Simulation summary

crystal	space group	expt.	functional	result
Mg2Ti3O8	C2/m, monoclinic	-	r2SCAN shifted to the HSE06 gap	refractive index extrapolated to infinite wavelength 2.11; ε∞ 4.45; n(589 nm) 2.17; birefringence Δn at long wavelengths 0.134; refractive-index anisotropy at 589 nm 0.148; Abbe number 24
Li2ZnPdF8	Cmmm, orthorhombic	-	r2SCAN shifted to the HSE06 gap	refractive index extrapolated to infinite wavelength 1.67; ε∞ 2.78; n(589 nm) 1.70; birefringence Δn at long wavelengths 0.069; refractive-index anisotropy at 589 nm 0.076; Abbe number 25
Cs2NpF8	I4/mmm	-	r2SCAN shifted to the HSE06 gap	refractive index extrapolated to infinite wavelength 1.48; ε∞ 2.20; n(589 nm) 1.51; birefringence Δn at long wavelengths 0.016; refractive-index anisotropy at 589 nm 0.019; Abbe number 32
PbCu2MnCl6	R-3, rhombohedral	-	r2SCAN+U shifted to the HSE06 gap	refractive index extrapolated to infinite wavelength 1.94; ε∞ 3.78; n(589 nm) 2.00; birefringence Δn at long wavelengths 0.094; refractive-index anisotropy at 589 nm 0.109; Abbe number 21
LiCrGeTe3	P2_1/m, monoclinic	-	r2SCAN+rVV10 shifted to the HSE06 gap	refractive index extrapolated to infinite wavelength 3.75; ε∞ 14.1; n(589 nm) 4.22; birefringence Δn at long wavelengths 0.748; refractive-index anisotropy at 589 nm 0.780; absorption threshold for vertical transitions at α = 1 μm⁻¹ 1.17 eV
RbAg2PSe2S2	C2, monoclinic	-	r2SCAN+rVV10 shifted to the HSE06 gap	refractive index extrapolated to infinite wavelength 2.43; ε∞ 5.91; n(589 nm) 2.60; birefringence Δn at long wavelengths 0.154; refractive-index anisotropy at 589 nm 0.211; absorption threshold for vertical transitions at α = 1 μm⁻¹ 2.92 eV
K3LaU2Te6	C2/m, monoclinic	-	r2SCAN+rVV10 shifted to the HSE06 gap	refractive index extrapolated to infinite wavelength 2.56; ε∞ 6.57; n(589 nm) 2.41; birefringence Δn at long wavelengths 0.395; refractive-index anisotropy at 589 nm 0.050; absorption threshold for vertical transitions at α = 1 μm⁻¹ 1.39 eV
BiMn3O8	P4_332, cubic	-	r2SCAN+U shifted to the HSE06 gap	refractive index extrapolated to infinite wavelength 2.52; ε∞ 6.33; n(589 nm) 2.84; absorption threshold for vertical transitions at α = 1 μm⁻¹ 2.20 eV; calculated optical absorption onset relative to Eg 0.61 eV; absorption threshold for vertical transitions at α = 10 μm⁻¹ 2.60 eV
FrLi3Cl4	Cmcm, orthorhombic	-	r2SCAN shifted to the HSE06 gap	refractive index extrapolated to infinite wavelength 1.67; ε∞ 2.80; n(589 nm) 1.69; birefringence Δn at long wavelengths 0.013; refractive-index anisotropy at 589 nm 0.014; Abbe number 50
Pb4SeBr6	Imm2, orthorhombic	-	r2SCAN shifted to the HSE06 gap with spin–orbit coupling	refractive index extrapolated to infinite wavelength 2.58; ε∞ 6.64; n(589 nm) 2.89; birefringence Δn at long wavelengths 0.091; refractive-index anisotropy at 589 nm 0.094; absorption threshold for vertical transitions at α = 1 μm⁻¹ 2.31 eV
Cs2Hg(NO3)2	C2/m, monoclinic	-	r2SCAN shifted to the HSE06 gap	refractive index extrapolated to infinite wavelength 1.68; ε∞ 2.83; n(589 nm) 1.72; birefringence Δn at long wavelengths 0.215; refractive-index anisotropy at 589 nm 0.242; Abbe number 26
FePO4·2H2O	P2_1/c, monoclinic	refractive index 1.725 (phosphosiderite, at 589 nm, single listed value), size of the birefringence 0.046 (phosphosiderite, at 589 nm)	r2SCAN+U shifted to the HSE06 gap	refractive index extrapolated to infinite wavelength 1.68; ε∞ 2.82; n(589 nm) 1.72; birefringence Δn at long wavelengths 0.036; refractive-index anisotropy at 589 nm 0.040; Abbe number 24
magnesium wolframate (MgWO4)	P2/c, monoclinic	refractive index 2.0478 (at 633 nm, middle principal value, prism coupler)	r2SCAN shifted to the HSE06 gap	refractive index extrapolated to infinite wavelength 2.03; ε∞ 4.13; n(589 nm) 2.09; birefringence Δn at long wavelengths 0.076; refractive-index anisotropy at 589 nm 0.081; Abbe number 26
rhombohedral BiAlO3	R3c, rhombohedral	-	r2SCAN shifted to the HSE06 gap with spin–orbit coupling	refractive index extrapolated to infinite wavelength 2.35; ε∞ 5.52; n(589 nm) 2.45; birefringence Δn at long wavelengths 0.066; refractive-index anisotropy at 589 nm 0.089; Abbe number 18
stillwellite-type PrGeBO5	P3_1, trigonal	-	r2SCAN shifted to the HSE06 gap	refractive index extrapolated to infinite wavelength 1.80; ε∞ 3.24; n(589 nm) 1.82; birefringence Δn at long wavelengths 0.041; refractive-index anisotropy at 589 nm 0.043; Abbe number 57
CdUF6	Fm-3m, cubic	-	r2SCAN+U shifted to the HSE06 gap	refractive index extrapolated to infinite wavelength 1.43; ε∞ 2.03; n(589 nm) 1.44; Abbe number 61; absorption threshold for vertical transitions at α = 1 μm⁻¹ 6.07 eV; calculated optical absorption onset relative to Eg 2.55 eV